monoclinic Cu2GeS3 (Cc, No. 9) by HSE06 → theoretical electronic band gap 1.24 eV; vs observed: band gap 1.65 eV (powder, 295 K, quantum-efficiency edge)
Ba3Se2Te (P-3m1, No. 164) by TM → hole effective mass (harmonic mean over directions) 0.552 m_e
ordered In0.5Al0.25Ga0.25Te0.25Se0.75 (Cm, No. 8) by PBEsol → volume per atom 26.7 Å^3/atom
SrSiN2 (I-42d, No. 122) by PBEsol → directionally averaged long-wavelength refractive index 2.281, linear birefringence (e-ray index minus o-ray index) -0.081
Sc2InSe (R-3m) by PBEsol → volume per atom 21.7 Å^3/atom
LiKS (P-6m2, No. 187) by r2SCAN → a-axis length 4.145 angstrom, c 4.620 angstrom, mass density 1.887 g/cm3, average nearest-neighbor distance 2.704 angstrom
GaAuHf4N2 (P-6m2, No. 187) by PBEsol → volume per atom 15.3 Å^3/atom
Al2In4NAs5 (Pm, No. 6) by PET-OMat-S (machine-learned potential) → formation enthalpy -0.19 eV atom⁻¹
MgS (P6_3/mmc, No. 194), fixed MgSe cell by r2SCAN → average nearest-neighbor distance 2.735 angstrom, mean bond length between the S site and its 6 nearest neighbours 2.735 angstrom
Nb6GePt (Pm-3, No. 200) by HSE06 → volume per atom 17.0 Å^3/atom
Cu2Nb (I4/mmm, No. 139) by PBEsol → lowest ω_opt(Γ) (< 0 if imaginary) 157.7 1/cm, e-ph resistivity at 300 K (I ∥ ab) 14.02 μΩ·cm, phonon-limited resistivity along the c axis at 300 K 20.22 μΩ·cm, EPC constant λ 0.789, conduction-electron mean free path at 300 K 4.375 nm
ZnCuTiMg (F-43m, No. 216), under 10 GPa by r2SCAN → lowest ω_opt(Γ) (< 0 if imaginary) 150.7 1/cm
TiZr2Al (I4/mmm) by HSE06 → mean density of states in a window of roughly ±0.2 eV centred on EF 0.670 states/eV per atom, average vF 3.887 10⁵ m/s
AgCuCa10 (I4/mmm, No. 139), biaxially strained by -1.2% in the (110) plane by PBEsol → volume per atom 33.5 Å^3/atom
Cr3Si-type AlMo3 by HSE06 → volume per atom 14.9 Å^3/atom
NiPt3Ti4Ge4 (R3m, No. 160) by PBEsol → elastic tensor component C13 107.9 GPa, elastic tensor component C33 282.3 GPa, elastic tensor component C44 62.96 GPa, Poisson's ratio νH in the Hill approximation 0.319, polycrystalline longitudinal elastic wave velocity vl 5.218 km s⁻¹, transverse acoustic velocity vT in polycrystalline form 2.693 km s⁻¹
Sr3SSe2 (Immm, No. 71) by PET-OMAD-S (machine-learned potential) (remark: without LO-TO splitting) → highest phonon wavenumber at q = 0 (without LO–TO splitting) 202 1/cm
Sn3Ti2S7Se3 (P3m1, No. 156), uniaxially strained by +0.75% along [11-20] by rVV10 → a-axis length 3.680 angstrom, c 29.48 angstrom, mass density 4.366 g/cm3, longest S–neighbour distance in the first coordination sphere 2.616 angstrom, ⟨ε⊥⟩ -0.218 %
Co5W (P-62m, No. 189), fixed CuCo5 cell by HSE06 → magnetization M 1.45 μB/atom
MnBaCs2Br6 (P-3m1, No. 164) by PBEsol → magnetization M 0.50 μB/atom
BTe (R-3m, No. 166) by HSE06+D3(BJ) → theoretical minimum direct band gap 3.299 eV
ordered Si0.5Ge0.25Sn0.25 (P3m1, No. 156), under 1 GPa by PBEsol → volume per atom 23.5 Å^3/atom
SnTlCl3 (R-3, No. 148) by HSE06 → theoretical minimum direct band gap 4.180 eV
HgCd2LaSi (I4mm, No. 107) by PBEsol → compression modulus 77 GPa